First-principles data

Crystal; Symmetry; System; Functional; Remark; Result; experiment
ordered Rb0.5Li0.5AlSe2; Cc, monoclinic; -; a learned potential, harmonic, on a structure that the potential relaxed and DFT didn't; -; "minimum optical mode frequency at Γ from a machine-learning force field (MLFF, imaginary modes negative) 48 1/cm; MLIP highest zone-center phonon frequency without the non-analytical correction 445 1/cm; lowest vibrational wavenumber among modes that double the unit cell (machine-learned force field, negative when imaginary) 30 1/cm; wavenumber of the largest imaginary mode from a machine-learned force field (written as negative, 0 if absent) 0 1/cm; upper limit of the phonon spectrum predicted by an ML potential 447 1/cm; MLIP-predicted mean phonon wavenumber 198 1/cm"; -
TbAu2Pb5; Amm2; -; r²SCAN; 4f moments left out; magnetization M 0.0 Bohr magnetons per atom; -
Pd8PtSe; Cmmm; -; PBE; -; "density 11.66 g/cm^3; energy relative to competing phases 18 meV atom⁻¹; cohesive energy of the solid 3.85 eV atom⁻¹; density of states at the Fermi level 1.30 per eV per atom"; -
LuBiSe3; C2/m, monoclinic; -; r2SCAN+rVV10; -; ΔEf -1.2 eV atom⁻¹; -
Zr5Pb3Sn; P63/mcm, hexagonal; -; r²SCAN; -; "density 9.57 g/cm^3; energy relative to competing phases -6 meV atom⁻¹; cohesive energy of the solid 4.92 eV atom⁻¹; density of states at the Fermi level 0.50 per eV per atom"; -
YbTaO4; P2/c, monoclinic; -; r²SCAN; -; bulk elastic modulus 155 GPa; -
Pb2MgTeO6; R3, rhombohedral; -; r²SCAN; -; magnetization M 0.0 Bohr magnetons per atom; -
K2BiNbO6; Ima2, orthorhombic; -; HSE06; -; computed direct gap Eg^dir 0.91 eV; -
TlWOCl4; C2/m, monoclinic; -; r2SCAN+U+rVV10; -; "largest local moment 0.41 Bohr magnetons; magnetization 0.00 T; magnetic energy difference ΔE = E_other − EFM (lowest-energy other order) -2 meV per magnetic atom"; -
SnF4; I4/mmm, tetragonal; -; r2SCAN+rVV10; -; volume 13 Å³ per atom; volume 13.01 Å³/atom (diffraction)
PdPtCu2; Fm-3m, cubic; -; r²SCAN; -; ΔEf -0.1 eV atom⁻¹; -
LuAgOTe; P4bm, tetragonal; -; r2SCAN+D4; -; ΔEf -2.0 eV atom⁻¹; -
YMn2Co3; P6/mmm, hexagonal; transition: Curie; PBE force theorem, Monte Carlo; -; TC from force-theorem Jij 582 K; -
BaNdMn2O5; P4/mmm, tetragonal; -; r²SCAN; 4f moments left out; magnetization M 0.0 Bohr magnetons per atom; -
BaMgBiBr; P-3m1, trigonal; -; r2SCAN+rVV10; -; "density 5.13 g/cm^3; cohesive energy of the solid 3.41 eV atom⁻¹"; -
antiperovskite La3SnC; -; -; BEEF-vdW; -; volume 29 Å³ per atom; -
Ca2YH7; Imm2, orthorhombic; -; r²SCAN; -; "density 2.63 g/cm^3; energy relative to competing phases 48 meV atom⁻¹; cohesive energy of the solid 3.10 eV atom⁻¹"; -
CrRuBr6; P2/c; -; r2SCAN+U+rVV10; -; density 4.94 g/cm^3; -
BaEuSi4; P-3m1; -; r²SCAN; -; volume 23 Å³ per atom; -
Np3Ir4Ge4; Immm, orthorhombic; -; r²SCAN; -; "largest local moment 3.63 Bohr magnetons; magnetization 0.18 T; absolute spin polarisation at the Fermi level 16 %; magnetic energy difference ΔE = E_other − EFM (lowest-energy other order) -26 meV per magnetic atom"; -
Mn2Fe6O11; P1; -; r2SCAN+U; -; "largest local moment 3.91 Bohr magnetons; magnetization 0.00 T; magnetic energy difference ΔE = E_other − EFM (lowest-energy other order) -192 meV per magnetic atom"; -
ScPd2Cd; Fm-3m, cubic; -; r²SCAN; -; "shear modulus of elasticity 25 GPa; modulus of elasticity 71 GPa"; -
RbZnAs; P63/mmc, hexagonal; -; PBE; -; magnetization M 0.0 Bohr magnetons per atom; -
Fe3RuV2O12; Cc, monoclinic; -; r2SCAN+U; -; ΔEf -1.8 eV atom⁻¹; -